DFT results

r2SCAN predicts that Mg2CaP2 in P63/mmc has a lattice thermal conductivity in its best direction at 300 K by the Boltzmann equation in r2SCAN of 6.38 W/(m K). r2SCAN+rVV10 gives TaCu2AgTe4 in P-42m (temperature: 300) a lattice thermal conductivity in its best direction at 300 K by the Boltzmann equation in r2SCAN of 4.23 W/(m K), a mean lattice thermal conductivity with one isotope of each element at 300 K by the Boltzmann equation in r2SCAN of 3.76 W/(m K), a share of the heat-carrying phonons' scattering that is by four-phonon collisions at 300 K by the Boltzmann equation in r2SCAN of 10.0 %, a free path beyond which half of the heat is carried at 300 K by the Boltzmann equation in r2SCAN of 94.4 nm, a lattice thermal conductivity along a at 300 K by the Boltzmann equation in r2SCAN of 4.23 W/(m K) and a lattice thermal conductivity along b at 300 K by the Boltzmann equation in r2SCAN of 4.23 W/(m K). r2SCAN+rVV10 gives Sr2Mg2Sb3 in C2/m a lattice thermal conductivity in its best direction at 300 K by the Boltzmann equation in r2SCAN of 2.64 W/(m K). r2SCAN predicts that wulfenite (MoPbO4) in I41/a (temperature: 300) has a lattice thermal conductivity in its best direction at 300 K by the Boltzmann equation in r2SCAN of 1.39 W/(m K), a mean lattice thermal conductivity with one isotope of each element at 300 K by the Boltzmann equation in r2SCAN of 1.33 W/(m K), a share of the heat-carrying phonons' scattering that is by four-phonon collisions at 300 K by the Boltzmann equation in r2SCAN of 17.5 %, a free path beyond which half of the heat is carried at 300 K by the Boltzmann equation in r2SCAN of 3.9 nm, a lattice thermal conductivity along a at 300 K by the Boltzmann equation in r2SCAN of 1.39 W/(m K) and a lattice thermal conductivity along b at 300 K by the Boltzmann equation in r2SCAN of 1.39 W/(m K). As measured, it has a thermal conductivity of 1.5 W/(m K) (scheelite, single crystal, 298 K). r2SCAN gives ZnCd2HgSb4 in I212121 a lattice thermal conductivity in its best direction at 300 K by the Boltzmann equation in r2SCAN of 1.48 W/(m K). r2SCAN predicts that cubic Y2O3 (temperature: 300, grain: 20) has a lattice thermal conductivity in its best direction at 300 K by the Boltzmann equation in r2SCAN of 13.29 W/(m K), a mean lattice thermal conductivity with one isotope of each element at 300 K by the Boltzmann equation in r2SCAN of 13.37 W/(m K), a share of the heat-carrying phonons' scattering that is by four-phonon collisions at 300 K by the Boltzmann equation in r2SCAN of 1.9 %, a free path beyond which half of the heat is carried at 300 K by the Boltzmann equation in r2SCAN of 132.6 nm, a lattice thermal conductivity along a at 300 K by the Boltzmann equation in r2SCAN of 13.29 W/(m K) and a lattice thermal conductivity along b at 300 K by the Boltzmann equation in r2SCAN of 13.29 W/(m K). Experimentally, it has a thermal conductivity of 13.6 W/(m K) (bixbyite, 303 K, undoped). r2SCAN+rVV10 gives RhTaGe in F-43m (temperature: 300, grain: 20) a lattice thermal conductivity in its best direction at 300 K by the Boltzmann equation in r2SCAN of 30.16 W/(m K), a mean lattice thermal conductivity with one isotope of each element at 300 K by the Boltzmann equation in r2SCAN of 31.38 W/(m K), a share of the heat-carrying phonons' scattering that is by four-phonon collisions at 300 K by the Boltzmann equation in r2SCAN of 2.5 %, a free path beyond which half of the heat is carried at 300 K by the Boltzmann equation in r2SCAN of 81.6 nm, a lattice thermal conductivity along a at 300 K by the Boltzmann equation in r2SCAN of 30.16 W/(m K) and a lattice thermal conductivity along b at 300 K by the Boltzmann equation in r2SCAN of 30.16 W/(m K). r2SCAN gives GaAuTi in R3m (temperature: 300) a lattice thermal conductivity in its best direction at 300 K by the Boltzmann equation in r2SCAN of 11.42 W/(m K), a mean lattice thermal conductivity with one isotope of each element at 300 K by the Boltzmann equation in r2SCAN of 9.58 W/(m K), a share of the heat-carrying phonons' scattering that is by four-phonon collisions at 300 K by the Boltzmann equation in r2SCAN of 5.3 %, a free path beyond which half of the heat is carried at 300 K by the Boltzmann equation in r2SCAN of 309.3 nm, a lattice thermal conductivity along a at 300 K by the Boltzmann equation in r2SCAN of 8.62 W/(m K) and a lattice thermal conductivity along b at 300 K by the Boltzmann equation in r2SCAN of 8.62 W/(m K). r2SCAN predicts that AlGa2O4 in C2/m (temperature: 300) has a lattice thermal conductivity in its best direction at 300 K by the Boltzmann equation in r2SCAN of 32.23 W/(m K), a mean lattice thermal conductivity with one isotope of each element at 300 K by the Boltzmann equation in r2SCAN of 20.40 W/(m K), a share of the heat-carrying phonons' scattering that is by four-phonon collisions at 300 K by the Boltzmann equation in r2SCAN of 4.0 %, a free path beyond which half of the heat is carried at 300 K by the Boltzmann equation in r2SCAN of 116.3 nm, a lattice thermal conductivity along a at 300 K by the Boltzmann equation in r2SCAN of 14.88 W/(m K) and a lattice thermal conductivity along b at 300 K by the Boltzmann equation in r2SCAN of 32.23 W/(m K). r2SCAN predicts that Ga4InN5 in I-4 (temperature: 300) has a lattice thermal conductivity in its best direction at 300 K by the Boltzmann equation in r2SCAN of 81.46 W/(m K), a mean lattice thermal conductivity with one isotope of each element at 300 K by the Boltzmann equation in r2SCAN of 89.87 W/(m K), a share of the heat-carrying phonons' scattering that is by four-phonon collisions at 300 K by the Boltzmann equation in r2SCAN of 3.9 %, a free path beyond which half of the heat is carried at 300 K by the Boltzmann equation in r2SCAN of 306.4 nm, a lattice thermal conductivity along a at 300 K by the Boltzmann equation in r2SCAN of 81.46 W/(m K) and a lattice thermal conductivity along b at 300 K by the Boltzmann equation in r2SCAN of 81.46 W/(m K). Measurements on Ga4InN5 (alloy, P63mc) find a thermal conductivity of 4.7 W/(m K) (film, doped, 125 nm, along c, 295 K, time-domain thermoreflectance). r2SCAN gives Al2ZnGeSb4 in I-42m (temperature: 300) a lattice thermal conductivity in its best direction at 300 K by the Boltzmann equation in r2SCAN of 27.27 W/(m K), a mean lattice thermal conductivity with one isotope of each element at 300 K by the Boltzmann equation in r2SCAN of 27.68 W/(m K), a share of the heat-carrying phonons' scattering that is by four-phonon collisions at 300 K by the Boltzmann equation in r2SCAN of 13.2 %, a free path beyond which half of the heat is carried at 300 K by the Boltzmann equation in r2SCAN of 909.1 nm, a lattice thermal conductivity along a at 300 K by the Boltzmann equation in r2SCAN of 27.27 W/(m K) and a lattice thermal conductivity along b at 300 K by the Boltzmann equation in r2SCAN of 27.27 W/(m K). r2SCAN gives Ga3AlO6 in R-3 a lattice thermal conductivity in its best direction at 300 K by the Boltzmann equation in r2SCAN of 14.64 W/(m K). r2SCAN+rVV10 gives Nd4TlRb2CsTe8 in C2/m (temperature: 300) a lattice thermal conductivity in its best direction at 300 K by the Boltzmann equation in r2SCAN of 0.76 W/(m K), a mean lattice thermal conductivity with one isotope of each element at 300 K by the Boltzmann equation in r2SCAN of 0.68 W/(m K), a share of the heat-carrying phonons' scattering that is by four-phonon collisions in r2SCAN with dispersion forces at 300 K of 21 %, a free path beyond which half of the heat is carried at 300 K by the Boltzmann equation in r2SCAN of 3.4 nm, a lattice thermal conductivity along a at 300 K by the Boltzmann equation in r2SCAN of 0.76 W/(m K) and a lattice thermal conductivity along b at 300 K by the Boltzmann equation in r2SCAN of 0.70 W/(m K). r2SCAN predicts that AgScTe2 in R3m (temperature: 300) has a lattice thermal conductivity in its best direction at 300 K by the Boltzmann equation in r2SCAN of 1.59 W/(m K), a mean lattice thermal conductivity with one isotope of each element at 300 K by the Boltzmann equation in r2SCAN of 1.40 W/(m K), a share of the heat-carrying phonons' scattering that is by four-phonon collisions at 300 K by the Boltzmann equation in r2SCAN of 18.5 %, a free path beyond which half of the heat is carried at 300 K by the Boltzmann equation in r2SCAN of 49.5 nm, a lattice thermal conductivity along a at 300 K by the Boltzmann equation in r2SCAN of 1.59 W/(m K) and a lattice thermal conductivity along b at 300 K by the Boltzmann equation in r2SCAN of 1.59 W/(m K). r2SCAN gives W2Ta2Ba3K2O15 in P-3m1 (temperature: 300) a lattice thermal conductivity in its best direction at 300 K by the Boltzmann equation in r2SCAN of 3.50 W/(m K), a mean lattice thermal conductivity with one isotope of each element at 300 K by the Boltzmann equation in r2SCAN of 3.07 W/(m K), a share of the heat-carrying phonons' scattering that is by four-phonon collisions at 300 K by the Boltzmann equation in r2SCAN of 7.0 %, a free path beyond which half of the heat is carried at 300 K by the Boltzmann equation in r2SCAN of 12.6 nm, a lattice thermal conductivity along a at 300 K by the Boltzmann equation in r2SCAN of 3.50 W/(m K) and a lattice thermal conductivity along b at 300 K by the Boltzmann equation in r2SCAN of 3.50 W/(m K). r2SCAN+rVV10 gives Sn3Te2Se in Pnma (temperature: 300) a lattice thermal conductivity in its best direction at 300 K by the Boltzmann equation in r2SCAN of 1.63 W/(m K), a mean lattice thermal conductivity with one isotope of each element at 300 K by the Boltzmann equation in r2SCAN of 1.00 W/(m K), a share of the heat-carrying phonons' scattering that is by four-phonon collisions at 300 K by the Boltzmann equation in r2SCAN of 15.9 %, a free path beyond which half of the heat is carried at 300 K by the Boltzmann equation in r2SCAN of 14.2 nm, a lattice thermal conductivity along a at 300 K by the Boltzmann equation in r2SCAN of 0.56 W/(m K) and a lattice thermal conductivity along b at 300 K by the Boltzmann equation in r2SCAN of 1.63 W/(m K).